{"formula": "Li2Ni3AlO6", "sg": "C2", "xc": "PBE+U", "magnetic moment [μB per atom]": 0.42}
{"formula": "cubic FeRhPdSn", "sg": "F-43m", "case": "at 15 GPa", "xc": "LAK", "magnetic moment [μB per atom]": 0.86}
{"formula": "M'-type DyTaO4", "xc": "SCAN", "remark": "not the ground state", "magnetic moment [μB per atom]": 0.83}
{"formula": "trigonal VHfTaSe6", "sg": "P3m1", "case": "+3% biaxial strain in the (0001) plane, other dimensions held", "xc": "PBE+D3(BJ)", "magnetic moment [μB per atom]": 0.13}
{"formula": "trigonal Cs2LiFeF6", "sg": "P-3m1", "xc": "AM05", "magnetic moment [μB per atom]": 0.50}
{"formula": "hexagonal MoReS4", "sg": "P-6m2", "xc": "rev-vdW-DF2", "magnetic moment [μB per atom]": 0.05}
{"formula": "tetragonal BaMnGe", "sg": "P4/nmm", "case": "-1.6% biaxial strain in the (001) plane", "xc": "GGA-PBE", "magnetic moment [μB per atom]": 0.00}
{"formula": "β-MnO2", "sg": "P42/mnm", "case": "+2% uniaxial strain along [001]", "xc": "r²SCAN", "magnetic moment [μB per atom]": 0.00}
{"formula": "cubic MnCoNiPb", "sg": "F-43m", "case": "on the lattice of MnCoNiSn", "xc": "r²SCAN", "magnetic moment [μB per atom]": 1.49}
{"formula": "trigonal Cs4BiVCl12", "sg": "P-3m1", "xc": "r²SCAN", "magnetic moment [μB per atom]": 0.02}
{"formula": "Fe2O3", "sg": "R-3c", "case": "+0.5% biaxial strain in the (10-10) plane", "xc": "GGA-PBEsol", "magnetic moment [μB per atom]": 0.40, "experiment": "unstrained Fe2O3 (γ): saturation moment per atom 0.46 μB (0 K)"}
{"formula": "Mg4MnO5", "sg": "R-3m", "xc": "PBE+U", "magnetic moment [μB per atom]": 0.50}
{"formula": "orthorhombic CoAgCu3", "sg": "Imm2", "case": "-1.5% uniaxial strain along [010]", "xc": "GGA-PBE", "magnetic moment [μB per atom]": 0.33}
{"formula": "hexagonal Co4MgGe", "sg": "P-6m2", "case": "at 5 GPa", "xc": "DFT-LDA", "magnetic moment [μB per atom]": 0.52}
{"formula": "FeCoPtNi", "sg": "Pmmm", "case": "+2% biaxial strain in the (001) plane", "xc": "GGA-PBE", "magnetic moment [μB per atom]": 1.44, "experiment": "unstrained Fe0.25Co0.25Ni0.25Pt0.25 (alloy, Fm-3m): saturation moment per atom 1.464 μB (magnetization isotherm at 50 K)"}
{"formula": "monoclinic K6TiCrO7", "sg": "Pc", "xc": "PBE+U", "magnetic moment [μB per atom]": 0.13}
{"formula": "trigonal V3S4Se2", "sg": "P-3m1", "case": "+1.5% uniaxial strain along [11-20]", "xc": "DFT-LDA", "remark": "doubtful", "magnetic moment [μB per atom]": 0.01}
{"formula": "tetragonal Ba2FeNbO6", "sg": "P4/mmm", "xc": "revTPSS", "remark": "not the ground state", "magnetic moment [μB per atom]": 0.43}
{"formula": "Cs3CoO3", "sg": "P21/c", "xc": "PBE+U", "magnetic moment [μB per atom]": 0.57}
{"formula": "FeO", "sg": "Fm-3m", "case": "+1.6% biaxial strain in the (111) plane", "xc": "DFT-LDA", "magnetic moment [μB per atom]": 2.00}
{"formula": "trigonal FeCo4Ni", "sg": "P3m1", "case": "+0.5% biaxial strain in the (0001) plane", "xc": "GGA-PBEsol", "magnetic moment [μB per atom]": 1.57}
{"formula": "hexagonal FeNbSe4", "sg": "P-6m2", "case": "+2.4% biaxial strain in the (0001) plane", "xc": "r²SCAN", "magnetic moment [μB per atom]": 0.36}
{"formula": "tetragonal Mn3PtO", "sg": "P-4m2", "case": "-0.8% uniaxial strain along [110]", "xc": "GGA-PBEsol", "magnetic moment [μB per atom]": 0.01}
{"formula": "cubic CoPt", "sg": "Pm-3m", "xc": "GGA-PBEsol", "magnetic moment [μB per atom]": 1.13, "experiment": "CoPt (tetragonal, P4/mmm): saturation moment per atom 1.18 μB (low temperature)"}